DFT results

orthorhombic In1 N4 Sc1 Y2 (space group #65), -1% strain applied along the [010] axis / DFT-r2SCAN (remark: without LO-TO splitting) / highest phonon wavenumber at q = 0 (without LO–TO splitting): 635 1/cm
hexagonal Ag1 Ba2 Li1 Sb2 (space group #187) / PET-MAD-S 1.6 (machine-learned potential) (remark: without LO-TO splitting) / highest phonon wavenumber at q = 0 (without LO–TO splitting): 327 1/cm
BaO2 (space group Cmcm), -3.6% uniaxial strain along [010], other dimensions held / GAM (remark: doubtful: it relaxed to a cell whose proportions differ from the given one's by over 8%; without LO-TO splitting) / highest phonon wavenumber at q = 0 (without LO–TO splitting): 852 1/cm [experimental value: unstrained BaO2 (I4/mmm): highest zone-centre phonon = 843 cm⁻¹ (powder, Raman)]
WRuNi2 (space group P4/mmm) / DFT-PBEsol (remark: without LO-TO splitting) / highest phonon wavenumber at q = 0 (without LO–TO splitting): 257 1/cm
monoclinic Cd2 P3 Sb1 Si2 (space group #5) / DFT-PBEsol (remark: without LO-TO splitting) / highest phonon wavenumber at q = 0 (without LO–TO splitting): 465 1/cm
tetragonal Al1 Zn8 (space group #139) / DFT-r2SCAN (remark: without LO-TO splitting) / highest phonon wavenumber at q = 0 (without LO–TO splitting): 237 1/cm
tetragonal F1 Gd1 Se1 (space group #129), fixed GdSF cell / DFT-r2SCAN (remark: without LO-TO splitting) / highest phonon wavenumber at q = 0 (without LO–TO splitting): 354 1/cm
trigonal Al3 Au2 (space group #164) / PET-OMAD-S (machine-learned potential) (remark: without LO-TO splitting) / highest phonon wavenumber at q = 0 (without LO–TO splitting): 270 1/cm
orthorhombic In1 Zn3 Zr2 (space group #25) / DFT-r2SCAN (remark: without LO-TO splitting) / highest phonon wavenumber at q = 0 (without LO–TO splitting): 241 1/cm
tetragonal Cu1 Ta1 (space group #129) / DFT-HSE06 (remark: without LO-TO splitting) / highest phonon wavenumber at q = 0 (without LO–TO splitting): 202 1/cm
monoclinic diyttrium trisulfide (Y2S3) (space group #12), fixed Sc2S3 cell / DFT-HSE06 (remark: without LO-TO splitting) / highest phonon wavenumber at q = 0 (without LO–TO splitting): 394 1/cm
MgSiN2 (space group I-42d), on the lattice of CdSiN2 / DFT-PBEsol (remark: without LO-TO splitting) / highest phonon wavenumber at q = 0 (without LO–TO splitting): 790 1/cm [experimental value: unstrained MgSiN2 (wurtzite-derived orthorhombic, Pna21): highest zone-centre phonon = 1026 cm⁻¹ (powder, Raman)]
monoclinic Mo5 Ta3 (space group #5) / EAM (force field) (remark: without LO-TO splitting) / highest phonon wavenumber at q = 0 (without LO–TO splitting): 253 1/cm
tetragonal Cr1 Ti5 (space group #123) / PET-OMat-S (machine-learned potential) (remark: without LO-TO splitting) / highest phonon wavenumber at q = 0 (without LO–TO splitting): 244 1/cm
monoclinic tungstia (space group #14), +2% strain applied along the [010] axis / DFT-PBEsol (remark: doubtful: the cells may differ in a second way, such as a distortion that only some of them made, so their differences needn't come from the stated change; without LO-TO splitting) / highest phonon wavenumber at q = 0 (without LO–TO splitting): 1062 1/cm
rhombohedral F6 Ge4 S1 (space group #146) / r2SCAN+D3(BJ) (remark: without LO-TO splitting) / highest phonon wavenumber at q = 0 (without LO–TO splitting): 535 1/cm
tetragonal Ga1 H5 K2 (space group #123), fixed K2AlH5 cell / DFT-r2SCAN (remark: without LO-TO splitting) / highest phonon wavenumber at q = 0 (without LO–TO splitting): 1461 1/cm
monoclinic Cs1 H1 Sn1 (space group #11) / DFT-HSE06 (remark: without LO-TO splitting) / highest phonon wavenumber at q = 0 (without LO–TO splitting): 1545 1/cm
GeSi2C2Sn (space group P3m1) / PET-MAD-S 1.6 (machine-learned potential) (remark: without LO-TO splitting) / highest phonon wavenumber at q = 0 (without LO–TO splitting): 782 1/cm
B19 VPt, -0.8% strain applied along the [010] axis / DFT-PBEsol (remark: without LO-TO splitting) / highest phonon wavenumber at q = 0 (without LO–TO splitting): 265 1/cm
FeB-type HfSi (space group Pnma), +1% biaxial strain in the (100) plane / MACE-MPA-0 (machine-learned potential) (remark: without LO-TO splitting) / highest phonon wavenumber at q = 0 (without LO–TO splitting): 339 1/cm
monoclinic Al1 As4 Ga1 In4 P2 (space group #8), (001) in-plane biaxial strain of +0.75% / PET-MAD-S 1.6+D3(BJ) (machine-learned potential) (remark: without LO-TO splitting) / highest phonon wavenumber at q = 0 (without LO–TO splitting): 356 1/cm
trigonal Al3 As4 In3 Sb2 (space group #156), under 4 GPa pressure / DFT-HSE06 (remark: without LO-TO splitting) / highest phonon wavenumber at q = 0 (without LO–TO splitting): 396 1/cm
PdAl2 (space group Fm-3m), +1.2% biaxial strain in the (001) plane / DFT-r2SCAN (remark: without LO-TO splitting) / highest phonon wavenumber at q = 0 (without LO–TO splitting): 291 1/cm